Computed values

When an In-for-Sb substitution (InSb) in BiNb$_6$Sb [Pm$\bar{3}$] (site fraction 1/4) is calculated with DFT (PBEsol), the density of states within about 0.4 eV of the Fermi energy is 0.911 states/eV per atom. In the lab, GaP (P63mc) shows a band gap of 2.19 eV (nanostructure, film, 10 K, photoluminescence excitation). When the (10$\bar{1}$0) surface plane of wurtzite GaP [P6$_3$mc] (10.1 Å slab) is calculated with HSE06@PBE, the calculated direct band gap is 2.236 eV. When Ba2HfZrS3O3 [Cmmm] is calculated with DFT (PBE), the V/N is 20.4 Å³/atom. When an Ir substitutional (IrNi) in fcc Ni (site fraction 1/27) is calculated with DFT-LDA, the density of states within about 0.4 eV of the Fermi energy is 1.519 states/eV per atom, the near-E$_F$ spin polarization is -53.29 % and the largest single-site spin moment (m$_{max}$) is 0.685 μ_B. We ran DFT (PBEsol) on the (100) surface of SnGeO4 [P-421m] (9.2 Å film) and found that its calculated direct band gap is 1.623 eV. When the (110) surface plane of AuCoCuIn [F$\bar{4}$3m] (4.3 Å slab) is calculated with PW91 (remark: doubtful), the near-E$_F$ spin polarization is -66.95 % and the largest single-site spin moment (m$_{max}$) is 1.265 μ_B. When a sheet of GeBi2Se4 [R3m] (1 layer) is calculated with rVV10 (remark: doubtful), the electron affinity χ is 4.96 eV. We ran DFT (PBE) on ordered YSc$_{0.5}$Al$_{0.25}$In$_{0.25}$N$_2$ [P1] and found that its V/N is 13.3 Å³/atom. When 2H-NbS$_2$ is calculated with r2SCAN meta-GGA, the density of states within about 0.2 eV of the Fermi energy is 0.843 states/eV per atom. We ran MACE-MPA-0 (machine-learned potential) on LaScNb2O8 [I-4] and found that its single-crystal elastic constant C11 is 206.7 GPa, its single-crystal elastic constant C12 is 126.3 GPa, its single-crystal elastic constant C13 is 79.92 GPa, its single-crystal elastic constant C33 is 152.0 GPa, its single-crystal elastic constant C44 is 19.64 GPa and its max. Γ phonon freq. (computed cell) is 765.2 cm⁻¹. We ran r2SCAN meta-GGA on a neutral Sn vacancy in SnGe4 [Cm] (30-atom cell) and found that its density of states within about 0.4 eV of the Fermi energy is 0.221 states/eV per atom. We ran PBE+D3(BJ) on S$_5$SeSn$_3$ [R3] and found that its density is 4.764 g/cm3, its average distance from each atom to its closest neighbor is 2.595 angstrom, its lattice constant a is 6.401 angstrom, its cell length c is 17.55 angstrom, its avg. distance from S to its 3 NNs is 2.589 angstrom and its avg. distance from Se to its 3 NNs is 2.701 angstrom. We ran DFT (PBEsol) on the (010) surface plane of IrO$_4$Ti [P2$_1$/c] (4.6 Å slab) and found that its calculated band-gap energy is 0.00 eV. When the (11$\bar{2}$0) surface plane of O$_2$SeY$_2$ [P$\bar{3}$m1] (3.8 Å slab) is calculated with DFT (PBE), the average distance from each atom to its closest neighbor is 2.265 angstrom, the slab thickness d between the centres of the outermost atoms is 2.378 angstrom and the shortest interatomic contact is 2.099 angstrom. We ran DFT (PBEsol) on Al3GaSbAs3 [R3m] and found that its formation energy from the elements is -0.30 eV atom⁻¹. We ran r2SCAN meta-GGA on B$_4$C$_4$LaY [P4/m] and found that its density of states within about 0.4 eV of the Fermi energy is 0.176 states/eV per atom.